Relaxed structures from a DFT study of Ga on Zr's site in ZrO2 (P42/nmc)

They can include metastable forms and reference structures, such as a clean host or a free molecule. Learned potentials proposed many of the starting structures, and made any amorphous part.

A periodic cell (GaO40Zr19, charge +1), relaxed in r2SCAN with forces of up to 0.37 eV/Å left:
60
Lattice="3.6008 7.2017 -5.2272 3.6008 7.2017 5.2272 7.2017 -3.6008 -5.2272" pbc="T T T"
O 9.893 2.753 -8.054
O 8.054 4.483 -7.618
Zr 9.863 4.545 -6.47
Zr 6.287 4.566 -6.538
O 6.289 2.752 -5.555
O 9.837 2.691 -5.488
O 6.067 6.385 -5.521
O 9.91 6.408 -5.474
O 13.715 10.009 -5.455
O 8.01 1.022 -5.061
O 4.4 4.362 -5.062
O 8.112 4.611 -5.036
O 8.019 8.147 -5.047
O 11.883 8.132 -5.02
Zr 4.522 2.572 -4.011
Zr 8.089 2.812 -3.953
Zr 11.705 6.311 -3.959
Zr 8.108 -0.623 -3.889
Zr 4.462 6.011 -3.879
Zr 8.058 6.401 -3.91
Zr 8.106 9.907 -3.923
Zr 11.714 9.908 -3.921
O 4.777 8.093 -3.673
O 2.722 2.573 -2.962
O 6.302 5.988 -2.97
O 6.342 10.239 -2.965
O 9.889 2.653 -2.884
O 6.277 2.764 -2.924
O 9.848 6.37 -2.872
O 9.894 9.762 -2.91
O 6.339 -1.024 -2.829
O 4.59 0.882 -2.433
O 8.047 0.947 -2.41
O 4.406 4.449 -2.396
O 8.112 4.444 -2.409
O 11.729 8.045 -2.421
O 7.941 8.093 -2.383
O 8.192 11.781 -2.409
O 4.724 8.083 -2.182
Zr 2.79 0.919 -1.442
Zr 6.265 4.547 -1.353
Zr 9.839 4.467 -1.386
Zr 6.35 11.651 -1.351
Zr 6.312 0.954 -1.309
Zr 2.636 4.511 -1.294
Zr 9.898 8.073 -1.348
Ga 6.476 8.053 -1.197
O 6.296 9.718 -0.353
O 2.451 2.647 -0.309
O 6.323 2.697 -0.272
O 6.241 6.392 -0.334
O 10.14 6.16 -0.241
O 4.48 4.48 0.198
O 8.072 4.495 0.196
O 8.312 7.98 0.21
O 4.245 8.106 0.34
Zr 8.17 6.222 1.306
Zr 4.503 6.291 1.279
O 6.355 6.38 2.286
O 4.489 8.095 2.988

A periodic cell (GaO96Zr47, charge +1), relaxed in r2SCAN:
144
Lattice="0 -7.2017 10.4544 7.2017 -10.8025 0 7.2017 10.8025 0" pbc="T T T"
O 8.113 -6.121 0.213
O 8.104 -2.66 0.248
O 4.438 0.901 0.234
O 11.781 0.899 0.244
O 8.109 7.921 0.223
O 4.635 -6.374 0.286
O 4.412 -2.643 0.264
O 11.845 -2.628 0.299
O 8.112 0.901 0.262
O 4.406 4.442 0.267
O 8.105 4.462 0.273
Zr 4.508 -4.492 1.282
Zr 11.715 -4.511 1.287
Zr 8.114 -4.39 1.337
Zr 4.471 -0.875 1.323
Zr 8.09 -0.876 1.329
Zr 4.472 2.68 1.331
Zr 8.088 2.673 1.337
Zr 8.115 -7.802 1.361
Zr 0.917 -1.2 1.371
Zr 11.724 -0.869 1.357
Zr 11.717 2.674 1.352
Zr 8.11 6.192 1.356
O 8.39 -9.903 1.557
O 9.931 -7.799 2.301
O 2.699 -4.546 2.349
O 6.319 -4.509 2.33
O 9.903 -4.469 2.339
O 2.735 -1.21 2.305
O 9.908 -0.891 2.336
O 6.26 -0.841 2.348
O 9.903 2.68 2.342
O 6.317 6.299 2.347
O 6.331 -8.158 2.402
O 13.536 -0.84 2.41
O 6.262 2.626 2.355
O 4.499 -6.324 2.877
O 8.069 -6.267 2.878
O 4.551 -2.799 2.901
O 0.868 -2.738 2.889
O 8.094 -2.658 2.871
O 11.71 -2.689 2.889
O 4.351 0.895 2.904
O 8.089 0.891 2.887
O 11.682 0.899 2.892
O 8.088 4.452 2.916
O 4.557 4.573 2.898
O 8.332 -9.909 3.038
Zr 9.934 -6.368 3.927
Zr 6.268 -6.293 3.922
Zr 6.309 -2.708 3.925
Zr 9.909 -2.709 3.939
Zr 13.474 -2.717 3.942
Zr 2.737 -2.643 3.935
Zr 6.25 0.9 3.937
Zr 9.871 0.904 3.926
Zr 6.255 -9.915 3.991
Zr 2.713 -6.282 3.96
Zr 6.299 4.512 3.955
Ga 2.876 0.888 4.072
O 9.917 -8.24 4.927
O 9.908 -4.506 4.947
O 2.704 -0.778 4.937
O 6.254 -11.752 4.984
O 6.254 -8.062 4.972
O 2.699 -4.491 4.961
O 6.307 -4.501 4.969
O 13.497 -4.502 4.996
O 6.335 -0.927 4.953
O 9.908 -0.887 4.962
O 6.318 2.723 4.968
O 9.915 2.688 4.968
O 4.567 -9.909 5.487
O 7.91 -9.912 5.5
O 4.478 -6.282 5.479
O 8.159 -6.333 5.482
O 11.647 -6.325 5.486
O 0.946 -2.686 5.497
O 4.462 -2.67 5.492
O 8.135 -2.71 5.498
O 11.67 -2.712 5.502
O 4.642 0.892 5.538
O 8.084 0.91 5.499
O 8.126 4.51 5.591
Zr 8.103 -11.689 6.522
Zr 4.53 -8.096 6.519
Zr 8.104 -8.134 6.505
Zr 11.697 -8.119 6.535
Zr 4.513 -4.481 6.518
Zr 8.119 -4.517 6.513
Zr 11.678 -4.511 6.524
Zr 8.107 -0.901 6.526
Zr 0.914 -4.466 6.575
Zr 4.512 -0.891 6.563
Zr 11.715 -0.912 6.552
Zr 8.105 2.683 6.571
O 6.314 -11.731 7.589
O 9.898 -11.743 7.57
O 2.733 -8.067 7.576
O 6.322 -8.121 7.575
O 9.89 -8.113 7.557
O 2.737 -4.529 7.582
O 6.32 -4.48 7.558
O 9.895 -4.488 7.574
O 13.477 -4.53 7.588
O 6.319 -0.88 7.583
O 9.9 -0.876 7.579
O 6.282 2.732 7.598
O 8.106 -13.559 8.107
O 4.5 -9.895 8.1
O 8.117 -9.925 8.102
O 4.568 -6.302 8.06
O 8.106 -6.293 8.102
O 11.652 -6.3 8.074
O 4.507 -2.71 8.107
O 8.111 -2.688 8.116
O 11.71 -2.702 8.115
O 4.505 0.904 8.132
O 8.11 0.946 8.108
O 0.906 -6.296 8.295
Zr 6.301 -9.879 9.128
Zr 9.906 -9.872 9.14
Zr 2.801 -6.306 9.079
Zr 6.337 -6.299 9.146
Zr 13.415 -6.296 9.091
Zr 6.306 -2.726 9.133
Zr 9.91 -2.725 9.136
Zr 6.308 -13.5 9.168
Zr 2.707 -9.912 9.159
Zr 9.88 -6.296 9.153
Zr 2.705 -2.696 9.16
Zr 6.315 0.9 9.179
O 6.553 -15.375 10.218
O 6.215 -11.651 10.173
O 10.003 -11.647 10.175
O 6.293 -8.086 10.192
O 9.935 -8.087 10.191
O 2.472 -8.038 10.187
O 2.468 -4.569 10.185
O 6.293 -4.514 10.193
O 9.936 -4.513 10.197
O 6.218 -0.952 10.179
O 10.003 -0.954 10.181
O 6.559 2.776 10.219

A periodic cell (GaO40Zr19, charge +1), relaxed in HSE06 with forces of up to 0.33 eV/Å left:
60
Lattice="3.6008 7.2017 -5.2272 3.6008 7.2017 5.2272 7.2017 -3.6008 -5.2272" pbc="T T T"
O 9.888 2.755 -8.066
O 8.052 4.487 -7.604
Zr 9.853 4.55 -6.461
Zr 6.288 4.564 -6.535
O 6.29 2.752 -5.57
O 9.831 2.697 -5.499
O 6.067 6.384 -5.536
O 9.91 6.409 -5.481
O 13.714 10.001 -5.468
O 4.39 4.355 -5.053
O 8.013 1.025 -5.046
O 8.114 4.61 -5.024
O 8.014 8.149 -5.027
O 11.889 8.128 -5.007
Zr 4.526 2.567 -4.01
Zr 8.091 2.814 -3.951
Zr 11.696 6.313 -3.955
Zr 8.106 -0.619 -3.89
Zr 4.454 6.003 -3.883
Zr 8.059 6.399 -3.906
Zr 8.108 9.918 -3.927
Zr 11.713 9.906 -3.921
O 4.775 8.09 -3.655
O 2.72 2.56 -2.981
O 6.301 5.954 -2.995
O 6.345 10.265 -2.985
O 9.89 2.656 -2.894
O 6.279 2.762 -2.939
O 9.846 6.377 -2.874
O 9.894 9.751 -2.927
O 6.34 -1.025 -2.833
O 4.589 0.887 -2.419
O 8.047 0.932 -2.399
O 8.114 4.432 -2.396
O 4.399 4.464 -2.387
O 11.729 8.049 -2.405
O 7.949 8.08 -2.372
O 8.195 11.776 -2.395
O 4.719 8.082 -2.204
Zr 2.789 0.922 -1.446
Zr 9.837 4.463 -1.381
Zr 6.265 4.551 -1.364
Zr 6.351 11.641 -1.356
Zr 6.314 0.953 -1.309
Zr 2.633 4.521 -1.294
Zr 9.903 8.075 -1.341
Ga 6.475 8.055 -1.204
O 6.245 6.395 -0.353
O 6.305 9.716 -0.365
O 2.455 2.655 -0.324
O 6.326 2.698 -0.29
O 10.146 6.159 -0.249
O 4.489 4.492 0.207
O 8.069 4.499 0.214
O 8.347 7.979 0.234
O 4.22 8.11 0.364
Zr 8.173 6.224 1.315
Zr 4.497 6.297 1.283
O 6.352 6.385 2.272
O 4.488 8.094 3.006

A periodic cell (GaO40Zr19, charge +1), relaxed in DD-RSH-CAM with forces of up to 0.10 eV/Å left:
60
Lattice="3.6008 7.2017 -5.2272 3.6008 7.2017 5.2272 7.2017 -3.6008 -5.2272" pbc="T T T"
O 9.88 2.748 -8.075
O 8.049 4.495 -7.588
Zr 6.288 4.572 -6.528
Zr 9.849 4.557 -6.455
O 6.287 2.755 -5.59
O 9.829 2.699 -5.51
O 6.071 6.387 -5.544
O 9.91 6.417 -5.49
O 13.717 10.002 -5.476
O 8.012 1.028 -5.03
O 4.391 4.355 -5.038
O 8.121 4.615 -5.011
O 11.885 8.122 -4.995
O 8.014 8.153 -5.018
Zr 4.526 2.56 -4.016
Zr 8.094 2.821 -3.951
Zr 8.107 -0.619 -3.888
Zr 4.452 6.003 -3.878
Zr 11.693 6.31 -3.948
Zr 8.062 6.409 -3.909
Zr 8.112 9.922 -3.937
Zr 11.713 9.901 -3.923
O 4.764 8.09 -3.638
O 2.72 2.549 -2.996
O 6.278 2.762 -2.956
O 6.306 5.948 -3.006
O 6.352 10.264 -2.994
O 9.89 2.656 -2.906
O 9.847 6.374 -2.887
O 9.893 9.75 -2.943
O 6.336 -1.021 -2.841
O 4.589 0.89 -2.41
O 8.048 0.921 -2.386
O 8.115 4.431 -2.38
O 4.392 4.473 -2.374
O 11.729 8.045 -2.392
O 7.945 8.072 -2.363
O 8.201 11.771 -2.385
O 4.716 8.082 -2.209
Zr 2.789 0.927 -1.449
Zr 9.838 4.458 -1.381
Zr 6.262 4.555 -1.368
Zr 6.358 11.634 -1.353
Zr 6.312 0.957 -1.317
Zr 2.626 4.525 -1.288
Zr 9.901 8.069 -1.34
Ga 6.469 8.051 -1.209
O 6.248 6.396 -0.365
O 6.312 9.71 -0.381
O 2.46 2.658 -0.332
O 6.325 2.698 -0.306
O 10.149 6.155 -0.259
O 4.491 4.498 0.221
O 8.077 4.496 0.229
O 8.349 7.975 0.243
O 4.22 8.11 0.375
Zr 8.173 6.221 1.317
Zr 4.496 6.3 1.289
O 6.352 6.392 2.26
O 4.487 8.091 3.02
